Computed values

## Ge5Si7 in P3m1, No. 156, +2% uniaxial strain parallel to [1-100]
GGA-PBEsol results
unit cell dimension a: 3.951 Å
unit cell dimension c: 19.28 Å
density ρ: 3.614 g/cm^3
average nearest-neighbor distance: 2.392 Å
shortest Si–neighbor distance in the first coordination shell: 2.368 Å
longest Si bond length in the first coordination shell: 2.418 Å

## L12 Pd3Sn in Pm-3m, No. 221, +1% uniaxial strain parallel to [111]
GGA-PBEsol results
unit cell dimension a: 3.982 Å
density ρ: 11.52 g/cm^3
average nearest-neighbor distance: 2.803 Å
shortest Pd–neighbor distance in the first coordination shell: 2.803 Å
longest Pd bond length in the first coordination shell: 2.828 Å
average lateral strain: -0.286 %
experiment: unstrained Pd3Sn (L1_2, Pm-3m): a = 3.976 Å

## PrBi2O4I in P4/mmm, No. 123
GGA-PBEsol results
unit cell dimension a: 3.960 Å
unit cell dimension c: 9.444 Å
density ρ: 8.406 g/cm^3
average nearest-neighbor distance: 2.444 Å
shortest Bi–neighbor distance in the first coordination shell: 2.257 Å
longest Bi bond length in the first coordination shell: 2.257 Å
experiment: a = 3.969, c = 9.619 Å (diffraction)

## Ti2Si3C5 in R3m, No. 160
r2SCAN meta-GGA results
unit cell dimension a: 3.170 Å
unit cell dimension c: 39.39 Å
density ρ: 3.489 g/cm^3
average nearest-neighbor distance: 1.924 Å
shortest C–neighbor distance in the first coordination shell: 1.861 Å
longest C bond length in the first coordination shell: 2.092 Å

## α-divanadium pentoxide in Pmmn, No. 59, external pressure of 1 GPa
PBE+D3(BJ) results
unit cell dimension a: 3.546 Å
cell length b: 11.65 Å
density ρ: 3.430 g/cm^3
average nearest-neighbor distance: 1.701 Å
shortest O–neighbor distance in the first coordination shell: 1.595 Å
longest O bond length in the first coordination shell: 2.051 Å
experiment: V2O5 (Pmmn) at ambient pressure: density = 3.35 g/cm³ (298 K); V2O5 (oP14, Pmmn): a = 11.52 Å (on the paper's own axes)

## Sc5N4P in I4/m, No. 87, biaxially strained by +0.75% in the (001) plane
GGA-PBE results
unit cell dimension a: 7.443 Å
unit cell dimension c: 4.742 Å
density ρ: 3.941 g/cm^3
average nearest-neighbor distance: 2.218 Å
shortest P–neighbor distance in the first coordination shell: 2.371 Å
longest P bond length in the first coordination shell: 2.528 Å

## YAl4N5 in R-3m, No. 166
GGA-PBE results
unit cell dimension a: 3.012 Å
unit cell dimension c: 36.90 Å
density ρ: 4.587 g/cm^3
average nearest-neighbor distance: 2.105 Å
shortest Y–neighbor distance in the first coordination shell: 2.311 Å
longest Y bond length in the first coordination shell: 2.311 Å

## Pd2GeSi in Pmn2_1, No. 31
GGA-PBEsol results
unit cell dimension a: 3.461 Å
cell length b: 5.700 Å
unit cell dimension c: 6.157 Å
density ρ: 8.573 g/cm^3
average nearest-neighbor distance: 2.463 Å

## AuScO2 in P6_3/mmc, No. 194
GGA-PBEsol results
unit cell dimension a: 3.213 Å
unit cell dimension c: 12.13 Å
density ρ: 8.391 g/cm^3
longest O bond length in the first coordination shell: 2.105 Å

## GaBNAs in P3m1
r2SCAN+rVV10 results
unit cell dimension a: 2.629 Å
unit cell dimension c: 9.395 Å
density ρ: 5.003 g/cm^3
average nearest-neighbor distance: 2.074 Å

## rock-salt strontium monosulfide, external pressure of 1.5 GPa
r2SCAN meta-GGA results
unit cell dimension a: 5.992 Å
density ρ: 3.694 g/cm^3
average nearest-neighbor distance: 2.996 Å
shortest Sr–neighbor distance in the first coordination shell: 2.996 Å
longest Sr bond length in the first coordination shell: 2.996 Å
volumetric change: -2.662 %
experiment: SrS (NaCl type, Fm-3m) at ambient pressure: density = 3.7 g/cm³; SrS (rock salt, Fm-3m) at ambient pressure: a = 6.01 Å

## GeSiCSn in R3m, No. 160
rev-vdW-DF2 results
unit cell dimension a: 3.105 Å
unit cell dimension c: 25.41 Å
density ρ: 5.436 g/cm^3
average nearest-neighbor distance: 2.149 Å

## Pb3ZrTi2O9 in Pmm2, -2% biaxial strain in the (100) plane
r2SCAN meta-GGA results
unit cell dimension a: 4.040 Å
cell length b: 11.59 Å
unit cell dimension c: 4.235 Å
density ρ: 7.974 g/cm^3
average nearest-neighbor distance: 2.021 Å
shortest Pb–neighbor distance in the first coordination shell: 2.472 Å

## AlGaB2N4 in Amm2, No. 38, +2% uniaxial strain parallel to [001]
GGA-PBEsol results
unit cell dimension a: 2.790 Å
cell length b: 5.573 Å
unit cell dimension c: 8.520 Å
density ρ: 4.371 g/cm^3
average nearest-neighbor distance: 1.697 Å
shortest Al–neighbor distance in the first coordination shell: 1.862 Å

## Ca2NBr in R-3m
GGA-PBEsol results
unit cell dimension a: 3.662 Å
unit cell dimension c: 20.43 Å
density ρ: 3.654 g/cm^3
average nearest-neighbor distance: 2.589 Å
shortest Br–neighbor distance in the first coordination shell: 3.049 Å
longest Br bond length in the first coordination shell: 3.049 Å
experiment: a = 3.717, c = 21.558 Å

## SnTiTe4 in P-3m1, at 4.5 GPa
rev-vdW-DF2 results
unit cell dimension a: 3.844 Å
unit cell dimension c: 12.48 Å
density ρ: 7.041 g/cm^3
average nearest-neighbor distance: 2.835 Å
shortest Te–neighbor distance in the first coordination shell: 2.760 Å
longest Te bond length in the first coordination shell: 2.910 Å